Simulation summary

HSE06 gives BiIrS (space group P213) a calculated band gap of 1.43 eV.
HSE06 predicts that Sr5Ta4O15 (space group P-3m1) has a calculated band gap of 4.48 eV. As measured, it has a band gap of 4.75 eV (powder).
HSE06+D3 predicts that rhombohedral Bi10Te3 (space group R-3m) has a calculated band gap of 0.00 eV.
HSE06 predicts that AgZn2AlTe4 (space group I-42m) has a calculated band gap of 2.01 eV.